Formula  Symmetry  System  Method  Result  measured
NbWMoSi6  Fmm2, no. 42  +1.6% biaxial strain in the (001) plane  DFT (PBEsol)  lattice parameter along the a axis 4.624 Å; lattice parameter b 8.058 Å; cell length c 13.58 Å; density ρ 7.106 g/cm^3; average distance from each atom to its closest neighbor 2.615 Å; shortest Si nearest-neighbour distance 2.603 Å  -
cotunnite HfO2  Pnma  -2.25% biaxial strain in the (100) plane  r2SCAN meta-GGA  lattice parameter along the a axis 5.615 Å; lattice parameter b 3.225 Å; cell length c 6.294 Å; density ρ 12.27 g/cm^3; average distance from each atom to its closest neighbor 2.105 Å; shortest O nearest-neighbour distance 2.077 Å  unstrained HfO2 (phase not stated): density 10.108 g/cm³ (X-ray diffraction)
CoNiB2  Amm2, no. 38  -  DFT (PBEsol)  lattice parameter along the a axis 2.974 Å; lattice parameter b 2.875 Å; cell length c 7.206 Å; density ρ 7.507 g/cm^3; average distance from each atom to its closest neighbor 1.930 Å; shortest B nearest-neighbour distance 1.805 Å  -
Ba2ZrTiO6  P4/mmm, no. 123  -2% biaxial strain in the (001) plane  DFT (PBE)  lattice parameter along the a axis 5.714 Å; cell length c 4.216 Å; density ρ 6.150 g/cm^3; average distance from each atom to its closest neighbor 2.179 Å; shortest Zr nearest-neighbour distance 2.084 Å; longest Zr bond length in the first coordination shell 2.108 Å  -
SnSi5C4Ge2  P3m1  -1% uniaxial strain along [1-100]  DFT (PBE)  lattice parameter along the a axis 3.374 Å; cell length c 17.54 Å; density ρ 4.325 g/cm^3; average distance from each atom to its closest neighbor 1.988 Å; shortest Sn nearest-neighbour distance 2.124 Å; longest Sn bond length in the first coordination shell 2.126 Å  -
CoNiSi4  R-3m, no. 166  -1% biaxial strain in the (10-10) plane  DFT (PBEsol)  lattice parameter along the a axis 3.783 Å; cell length c 36.70 Å; density ρ 5.086 g/cm^3; average distance from each atom to its closest neighbor 2.269 Å; shortest Co nearest-neighbour distance 2.232 Å; longest Co bond length in the first coordination shell 2.322 Å  -
Er2Fe2GeSe8  Cmc21, no. 36  -  DFT (PBE)  lattice parameter along the a axis 18.14 Å; lattice parameter b 6.289 Å; cell length c 10.83 Å  -
BaSrRu2O6  P4/mmm, no. 123  -  DFT (PBE)  lattice parameter along the a axis 4.010 Å; cell length c 8.012 Å; density ρ 6.741 g/cm^3; average distance from each atom to its closest neighbor 2.160 Å; shortest O nearest-neighbour distance 1.978 Å; longest O bond length in the first coordination shell 2.028 Å  -
ordered PbS0.5Te0.5  Pmm2, no. 25  -3% biaxial strain in the (100) plane  r2SCAN meta-GGA  lattice parameter along the a axis 4.525 Å; lattice parameter b 6.094 Å; cell length c 4.470 Å; density ρ 7.735 g/cm^3; average distance from each atom to its closest neighbor 2.967 Å; shortest S nearest-neighbour distance 2.857 Å  -
periclase (MgO)  -  at 6 GPa  r2SCAN meta-GGA  lattice parameter along the a axis 4.150 Å; density ρ 3.747 g/cm^3; average distance from each atom to its closest neighbor 2.075 Å; shortest O nearest-neighbour distance 2.075 Å; longest O bond length in the first coordination shell 2.075 Å; relative volume change -3.201 %  MgO (periclase, Fm-3m) at ambient pressure: density 3.6 g/cm³ (specific gravity); MgO (rock salt, Fm-3m) at ambient pressure: a = 4.2 Å (powder XRD)
Zr5CN4  C2/m  -0.8% biaxial strain in the (100) plane  r2SCAN meta-GGA  lattice parameter along the a axis 10.86 Å; lattice parameter b 3.236 Å; cell length c 7.932 Å; density ρ 7.163 g/cm^3; average distance from each atom to its closest neighbor 2.277 Å; shortest Zr nearest-neighbour distance 2.271 Å  -
LaAgO3  Pm-3m, no. 221  -  r2SCAN meta-GGA  lattice parameter along the a axis 4.060 Å; density ρ 7.314 g/cm^3; average distance from each atom to its closest neighbor 2.198 Å; shortest Ag nearest-neighbour distance 2.030 Å; longest Ag bond length in the first coordination shell 2.030 Å  -
ordered In0.25Al0.75N  P3m1, no. 156  -0.5% biaxial strain in the (0001) plane  DFT (PBEsol)  lattice parameter along the a axis 3.191 Å; cell length c 10.49 Å; density ρ 4.519 g/cm^3; average distance from each atom to its closest neighbor 1.912 Å; shortest In nearest-neighbour distance 2.064 Å; longest In bond length in the first coordination shell 2.182 Å  -
ordered MoS1.5Se0.5  P3m1, no. 156  +3.6% uniaxial strain along [11-20]  PBE+D3(BJ)  lattice parameter along the a axis 3.188 Å; cell length c 12.17 Å; density ρ 5.572 g/cm^3; average distance from each atom to its closest neighbor 2.411 Å; shortest S nearest-neighbour distance 2.388 Å; longest S bond length in the first coordination shell 2.427 Å  -
ZrRu2Nb2N5  Imm2, no. 44  at 5 GPa  DFT (PBE)  lattice parameter along the a axis 3.245 Å; lattice parameter b 4.355 Å; cell length c 14.79 Å; density ρ 8.725 g/cm^3; average distance from each atom to its closest neighbor 2.149 Å; shortest N nearest-neighbour distance 2.115 Å  -
MgZn5O6  R3  at 2 GPa  DFT (PBE)  lattice parameter along the a axis 5.656 Å; cell length c 15.74 Å; density ρ 5.108 g/cm^3; average distance from each atom to its closest neighbor 1.983 Å; shortest Zn nearest-neighbour distance 1.987 Å; longest Zn bond length in the first coordination shell 2.007 Å  -
ScTaAs2Cl2  P2/m, no. 10  -  PBE+D3(BJ)  lattice parameter along the a axis 6.318 Å; lattice parameter b 3.071 Å; cell length c 6.410 Å; density ρ 6.050 g/cm^3; average distance from each atom to its closest neighbor 2.559 Å; angle β between the conventional lattice vectors a and c 99.69 deg  -
Sr2ZrTiO6  Pmm2, no. 25  at 6 GPa  DFT (PBEsol)  lattice parameter along the a axis 3.970 Å; lattice parameter b 7.883 Å; cell length c 4.045 Å; density ρ 5.383 g/cm^3; average distance from each atom to its closest neighbor 2.071 Å  -
RuCo3Ge2Si2  Cm, no. 8  -2% biaxial strain in the (001) plane  DFT (PBEsol)  lattice parameter along the a axis 11.18 Å; lattice parameter b 3.620 Å; cell length c 5.007 Å; density ρ 7.976 g/cm^3; average distance from each atom to its closest neighbor 2.317 Å; shortest Ge nearest-neighbour distance 2.308 Å  -
ordered InP0.5Sb0.5  R3m, no. 160  +2.4% uniaxial strain along [1-100]  DFT (PBE)  lattice parameter along the a axis 4.521 Å; cell length c 21.82 Å; density ρ 5.014 g/cm^3; average distance from each atom to its closest neighbor 2.663 Å; shortest Sb nearest-neighbour distance 2.804 Å; longest Sb bond length in the first coordination shell 2.867 Å  -
K4ZnP2  R-3m, no. 166  +1% biaxial strain in the (0001) plane  DFT (PBE)  lattice parameter along the a axis 5.713 Å; cell length c 26.18 Å; density ρ 1.910 g/cm^3; average distance from each atom to its closest neighbor 2.851 Å; shortest Zn nearest-neighbour distance 2.224 Å; longest Zn bond length in the first coordination shell 2.224 Å  unstrained K4ZnP2 (R-3m): a = 5.664 Å (single crystal, single-crystal X-ray diffraction)
Cs2SnPbCl6  P4/mmm, no. 123  -2% biaxial strain in the (001) plane  DFT (PBEsol)  lattice parameter along the a axis 5.457 Å; cell length c 11.20 Å; density ρ 4.007 g/cm^3; average distance from each atom to its closest neighbor 2.961 Å; shortest Cs nearest-neighbour distance 3.858 Å; longest Cs bond length in the first coordination shell 3.935 Å  -
YGaAl2N4  P-42m, no. 111  -0.5% uniaxial strain along [001]  DFT (PBEsol)  lattice parameter along the a axis 4.610 Å; cell length c 4.655 Å; density ρ 4.509 g/cm^3; average distance from each atom to its closest neighbor 1.969 Å; shortest Ga nearest-neighbour distance 1.997 Å; longest Ga bond length in the first coordination shell 1.997 Å  -
Pb4As  I4/mmm  -  DFT (PBE)  lattice parameter along the a axis 3.706 Å; cell length c 21.73 Å; density ρ 10.06 g/cm^3; average distance from each atom to its closest neighbor 3.255 Å; shortest Pb nearest-neighbour distance 3.139 Å; longest Pb bond length in the first coordination shell 3.706 Å  -